According to HSE06, B2 Na1 O6 Ta1 in Cm, monoclinic has a volume per atom of 13.3 Å³/atom.
Measurements on C10H8 (P21/c) find a formation enthalpy of 78.53 kJ/mol, or 0.04522 eV/atom (298.15 K, combustion calorimetry). At the r2SCAN+rVV10 level, naphthalene (C₁₀H₈) shows a ΔH_f of 0.00 eV/atom.
According to r2SCAN+rVV10, Li1 P1 Sr1 in P6₃/mmc, hexagonal has a ΔH_f of -1.16 eV/atom.
According to Boltzmann equation in PET-MAD, on a structure that the potential relaxed and DFT didn't, Bi1 O3 Sb1 in Pna2₁, orthorhombic (temperature: 300) has a wave-like tunneling fraction of κ_L at 300 K from the Boltzmann transport equation with a machine learning potential of 25 %, a proportion of heat-carrying phonon scattering due to 4-phonon interactions at 300 K (Peierls-Boltzmann equation, machine-learning force field) of 9 % and a mean free path above which phonons carry half of the heat at 300 K (Boltzmann transport, machine-learned potential) of 9.1 nm.
According to HSE06, Ra2BaF6 in P-3m1 has a calculated smallest valence-to-conduction band separation at the same k-point of 8.19 eV.
Experiment gives RhGe (orthorhombic, Pnma) a density of 9.7 g/cm³. At the r2SCAN level, FeSi-type rhodium germanide shows a crystal density of 9.87 g/cc, an energy above the convex hull of competing phases of 66 meV atom⁻¹, an atomization energy per atom of 5.15 eV/atom and a density of states at the Fermi energy of 0.15 per eV per atom.
According to HSE06, Bi4 Cs1 F13 in I4̄, tetragonal has a calculated energy gap of 6.47 eV.
At the HSE06 level, Ge2 P2 Sr1 in P4₂mc, tetragonal shows a calculated energy gap of 1.12 eV.